In experiments on AlN (P63mc), the electron affinity is 1.9 eV.
Task: estimate the PBEsol+D3 result for the (001) face of AlN (aluminum nitride) (Fm-3m, #225) (8.1 Å thick film).
Answer: conduction band minimum below the vacuum level 1.44 eV

Task: estimate the LDA result for a (111)-oriented L12 MnNi3 surface (6.1 Å thick film).
Answer: net magnetization 1.22 μB/atom

Q: What does r2SCAN give for the (010) face of MgZn2Se3 (magnesium zinc selenide) (Imm2, #44) (6.1 Å thick film)?
A: The conduction band minimum below the vacuum level is 3.69 eV.

Q: What does PBE give for V_O^0 (site 4 of 6) in Hf3NbO8 (hafnium niobium oxide) (Pmm2, #25) (supercell size: 24 atoms, reference: pure elements) (remark: doubtful: it includes the strain energy of another functional's geometry)?
A: The defect formation energy is 4.32 eV.

Q: What does rev-vdW-DF2 give for a sheet of alpha-SnS (Pnma) (1 layer)?
A: The ΔHf is -0.46 eV per atom.

Task: estimate the PBE result for a neutral N vacancy in ZrN (P63/mmc) (36-atom cell).
Answer: density of states within about 0.4 eV of the Fermi energy 0.286 states/eV per atom

Task: estimate the PBEsol result for S_i^0 in MnCr2S4 (manganese chromium sulfide) (Fd-3m, #227) (cell size N_atoms = 28).
Answer: total spin magnetic moment of the cell 3.999 μB and largest atomic spin magnetic moment 3.916 μB

Q: What does MS2 give for Pb2GeSi3C3Sn3 (Cm, #8) (remark: doubtful: it includes the strain energy of another functional's geometry)?
A: The ΔE_mix vs. Cm GeSiCSn and Cm PbSiCSn is 62.5 meV atom⁻¹.

Q: What does r2SCAN give for ordered SrHf0.5Zr0.5O3 (I4/m, #87)?
A: The average volume per atom is 13.8 Å3/atom.

Task: estimate the HSE06 result for an atomically thin sheet of Bi3SbSe3Te3.
Answer: calculated widest band gap in the vicinity of the Fermi level 0.914 eV and calculated ε(lowest unoccupied) − ε(highest occupied) 0.914 eV

Q: What does PBE give for the (100) face of SrCoNiAs2 (strontium cobalt nickel arsenide) (I-4m2, #119) (6.0 Å thick film)?
A: The specific surface energy is 0.88 J/m².

Q: What does MACE-MPA-0 (machine-learned potential) give for intermetallic Zr6CoAlGa (P-6, #174)?
A: The ΔHf is -0.39 eV per atom.

Q: What does TPSS give for a (11-20)-oriented ordered CdSe0.5Te0.5 surface (P3m1, #156) (4.4 Å thick film)?
A: The calculated electronic band gap is 2.38 eV.

Task: estimate the PET-MAD-S 1.6+D3(BJ) (machine-learned potential) result for ordered InTe0.5Se0.5 (P3m1, #156).
Answer: single-crystal elastic constant C44 10.52 GPa and ν_VRH 0.264

Task: estimate the MACE-MPA-0 (machine-learned potential) result for a (010)-oriented ordered Mg0.5Cd0.25Zn0.25O surface (Amm2, #38) (4.0 Å thick film).
Answer: specific surface energy 2.72 J/m²

Q: What does AM05 give for Y2Hf2ZrTi3 (Fmm2)?
A: The ΔHf is 0.17 eV per atom.

As measured, undoped AgCl (Fm-3m) has a band gap of 3.2 eV (indirect).
Task: estimate the r2SCAN+D3(BJ)-ATM result for a neutral Li interstitial in rock-salt AgCl (Fm-3m) (32-atom cell).
Answer: calculated widest band gap in the vicinity of the Fermi level 1.218 eV and calculated ε(lowest unoccupied) − ε(highest occupied) 0.000 eV

Task: estimate the PBE+D3(BJ) result for B_C (site 1 of 2) in 4H-SiC (P63mc, #186) (substituted fraction x = 1/16) (remark: doubtful: it includes the strain energy of another functional's geometry).
Answer: substitution energy 2.17 eV

Q: What does PBE+D3(BJ) give for Mo_W^0 (site 1 of 2) in W2MoS4Se2 (P3m1, #156) (supercell size: 36 atoms, reference: pure elements)?
A: The defect formation energy is -0.29 eV.

Task: estimate the PET-OMat-S (machine-learned potential) result for VWGe2Si2 (Cmmm).
Answer: lowest Γ-point phonon frequency excluding acoustic modes (imaginary reported as negative) 127.4 cm⁻¹

Q: What does HSE06@PBE give for CsBC7 (Amm2, #38)?
A: The calculated electronic band gap is 0.65 eV.

Q: What does r2SCAN give for Ge_i^0 in ordered Si0.125Ge0.875 (Cm, #8) (cell size N_atoms = 32)?
A: The density of states within about 0.4 eV of the Fermi energy is 0.187 states/eV per atom.

Task: estimate the PBEsol result for ordered Sn0.5Si0.5O2 (Cmmm, #65).
Answer: unit-cell parameter a 6.275 Å, lattice parameter b 6.437 Å, unit-cell edge length c 2.956 Å, calculated density 5.862 g/cm³, mean nearest-neighbour distance 1.839 Å and min. internuclear distance 1.761 Å

Q: What does rev-vdW-DF2 give for NbW2Mo3S6Se6 (P-62m)?
A: The ΔHf is -0.87 eV per atom.

As measured, Rb3TaO8 (I-42m) has a volume of 16.76 Å³/atom (diffraction).
Task: estimate the MACE-MPA-0 (machine-learned potential) result for Rb3TaO8 (I-42m).
Answer: average volume per atom 17.8 Å3/atom

Task: estimate the PBEsol result for V_Ge^0 (site 3 of 4) in Ge2Si5 (Cm, #8) (cell size N_atoms = 42).
Answer: mean radial displacement of the defect's first coordination shell (positive outward) -0.579 Å and maximum host-atom displacement 1.671 Å

Q: What does PBEsol give for V_N^0 (next to 2 Hf, 2 Nb and 2 Ti) in ordered Hf0.5Ti0.5NbN2 (Pmm2, #25) (cell size N_atoms = 32)?
A: The mean radial displacement of the defect's first coordination shell (positive outward) is 0.028 Å and the maximum host-atom displacement is 0.079 Å.

Task: estimate the PBEsol result for a (100)-oriented ordered ZnSe0.2Te0.8 surface (I-4, #82) (9.5 Å thick film).
Answer: mean nearest-neighbour distance 2.490 Å, height difference between the highest and lowest nuclei in the film 9.100 Å and min. internuclear distance 2.314 Å

Q: What does HSE06@PBE give for the (11-20) face of CaBe2As2 (calcium beryllium arsenide) (P-3m1, #164) (5.8 Å thick film)?
A: The calculated direct gap Eg,dir is 1.827 eV.

Q: What does WC give for a (100)-oriented ordered Cd0.6Hg0.4Se0.2Te0.8 surface (I-4m2, #119) (9.3 Å thick film)?
A: The conduction band minimum below the vacuum level is 4.11 eV.

Task: estimate the PBEsol result for the (100) face of WAs2 (tungsten arsenide) (C2/m, #12) (16.0 Å thick film).
Answer: calculated electronic band gap 0.00 eV

Task: estimate the PBEsol result for the (010) surface of In2Al2N3As (Cm) (3.5 Å film).
Answer: conduction band minimum below the vacuum level 3.52 eV